DFT results

Crystal  Symmetry  System  Theory  Remark  Result  experimental value
orthorhombic barium titanium oxide  -  iridium substitutional on titanium, 12.5% Ir-doped  M06-SX  doubtful  computed widest DOS gap near the Fermi level E<sub>F</sub> 1.716 eV  undoped BaTiO3 (P4mm): band gap 3.2 eV
TaRuCu<sub>2</sub>Pt<sub>2</sub>  #44  -  MACE-MPA-0 (machine-learned potential)  doubtful: the cell and its end members may not have kept one structure  energy relative to the composition-weighted average of TaRuCu<sub>4</sub> and TaRuPt<sub>4</sub> in their F-43m forms -101.7 meV/atom  -